DFT results

According to PET-OMat-S (machine-learned potential), Ti3NbC2N2 (space group R3m) (-4.5% uniaxial strain along [11-20], other dimensions held) has a total energy per atom referenced to zero strain of 32.60 meV per atom and a stress along the uniaxial loading direction (positive for tension) of -23.86 GPa.
According to GGA-PBEsol, lanthanum tungsten oxide (LaWO4) (space group C2/c) has a heat of formation of -2.75 eV per atom.
According to SevenNet-l3i5+D3(BJ) (machine-learned potential), tin aluminum oxide (SnAl2O4) (space group Cmcm) has a frequency of the lowest Γ-point optical mode (negative values denote imaginary frequencies) of -225.9 cm^-1.
At the HSE level, Fe2CrCSn (space group P4/mmm) (+2% biaxial strain in the (001) plane) shows a theoretical electronic band gap of 0.00 eV.
At the HSE level, intermetallic Ta3VCo2 (space group Fmm2) (+1.5% uniaxial strain along [001]) shows a density of electronic states g(E) within roughly 0.2 eV on either side of the Fermi level of 0.567 states/eV per atom.
According to PET-OMat-S (machine-learned potential), K2LaReN4 (space group I-4) (remark: doubtful: it relaxed to a cell whose proportions differ from the given one's by over 8%) has a Hill-averaged shear modulus GH of 13.72 GPa, a Young's modulus (Voigt–Reuss–Hill average) of 37.04 GPa, a c11 of 75.39 GPa, a c12 of 22.18 GPa, a c13 of 36.64 GPa and a c33 of 40.88 GPa.
At the rev-vdW-DF2 level, Al3B5N6Sb2 (space group Pm) shows a heat of formation of -0.31 eV per atom.
Experimentally, SiO2 (P6222) has a volume of 13.23 Å³/atom (diffraction). According to SCAN+rVV10, SiO2 (space group P6_222) has a volume of 13.6 Å^3/atom.
According to r²SCAN, intermetallic IrCo3Ag (space group R3m) has a magnetization M of 1.29 μB per atom.
According to evGW@r²SCAN, In3GaAl2P6 (space group C222) has a theoretical electronic band gap of 2.18 eV.
According to HSE, Tl6AlGaPtO8 (space group F-43m) (remark: doubtful: it includes the strain energy of another functional's geometry) has a heat of formation of -1.15 eV per atom.
At the r²SCAN+rVV10 level, intermetallic Hf5Pd3 (space group P4/mmm) (remark: doubtful: it includes the strain energy of another functional's geometry) shows a heat of formation of -0.55 eV per atom.
According to HSE, intermetallic Ti3Au2In (space group P4/mmm) (remark: doubtful) has a heat of formation of -0.37 eV per atom.
At the SevenNet-l3i5 (machine-learned potential) level, potassium iron ruthenium oxide (K2FeRuO6) (space group R3m) shows a volume of 14.6 Å^3/atom.
According to GGA-PBEsol, La4CoRh5Sn4 (space group Pm) has a volume of 21.3 Å^3/atom.
According to LDA, cesium sodium chromium iodide (Cs2NaCrI6) (space group P-3m1) has a magnetization M of 0.30 μB per atom.